Computed values

Within PBE, the Hf2CN (110) surface (P4/mmm) (9.1 Å thick) (remark: doubtful: it includes the strain energy of another functional's geometry) is found to have a surface energy σ of 1.68 J m⁻².
the InGa4P5 (010) surface (Cm) (5.8 Å thick) was studied in PBEsol, where its IP equals 5.35 eV.
the NbMoN2 (11-20) surface (P63/mmc) (7.2 Å thick) was studied in PBEsol (remark: doubtful: it includes the strain energy of another functional's geometry), where its surface energy σ equals 3.01 J m⁻².
the Ru2Al3 (001) surface (I4/mmm) (21.4 Å thick) was studied in PBEsol, where its ⟨d_NN⟩ equals 2.524 Å, its film thickness t from the outermost nuclear positions equals 19.61 Å and its smallest interatomic separation equals 2.467 Å.
P(B) in YRu3B2 (P6/mmm) (dopant: P, 16.7%) was studied in r2SCAN, where its density of electronic states g(E) within roughly 0.4 eV on either side of the Fermi level equals 0.539 states/eV per atom.
A sheet of VCrBr5Cl was studied in PBEsol, where its ΔH_f equals -1.01 eV per atom.
Within r²SCAN+rVV10, a (001) film of AlN (about 10 Å thick, with B for the outermost Al) is found to have a density of electronic states g(E) within roughly 0.2 eV on either side of the Fermi level of 0.095 states/eV per atom.
Within PBE, the (0001) surface of SnGe (R-3m) (7.2 Å film, hydrogen-capped) (remark: doubtful: the gap is so narrow that the bands may be crossed or inverted) is found to have a calculated band-gap energy of 0.06 eV.
Within MACE-MPA-0+D3(BJ) (machine-learned potential), a sheet of InGaSe2 (Pm) (number of layers: 2) is found to have a cleaving energy of 0.30 J m⁻².
Within PET-OMAD-S (machine-learned potential), the IrAl3 (11-20) surface (P63/mmc) (6.4 Å thick) is found to have a surface energy σ of 1.40 J m⁻².
LaNiBN (P4/nmm) was studied in SevenNet-l3i5 (machine-learned potential), where its cell volume per atom equals 13.1 A^3/atom. As measured, it has a volume of 13.29 Å³/atom (diffraction).
Within LDA, a sheet of Sb2SSeTe (R3m) (1-layer) is found to have a calculated min. direct gap of 1.012 eV.
Sn(Ti) (site 2 of 2) in ZrTiN2 (Cmmm) (dopant: Sn, 12.5%) was studied in r2SCAN, where its a-axis lattice constant equals 8.908 Å, its b-axis length equals 12.60 Å, its c equals 3.157 Å, its mean dopant–neighbour distance over the 6 closest atoms equals 2.198 Å and its relative variation of the volume per atom equals 1.928 %.
Within PBEsol, a neutral O vacancy (site 1 of 8) in SiO2 (P1) (24-atom cell) is found to have an average nearest-neighbor outward relaxation at the defect site of -0.161 Å and a greatest distance moved by any host atom of 0.311 Å.
A sheet of tetradymite-type Sb2SeTe2 (number of layers: 2) was studied in r²SCAN+D3(BJ), where its IP equals 4.80 eV.
Within PBE, Na2LiAg2F5 (Imm2) is found to have a density of 4.484 g/cm3, a ⟨d_NN⟩ of 2.284 Å, an a-axis lattice constant of 3.231 Å, a b-axis length of 4.825 Å, a c of 17.28 Å and an average distance between Na and its 6 nearest neighbours of 2.379 Å.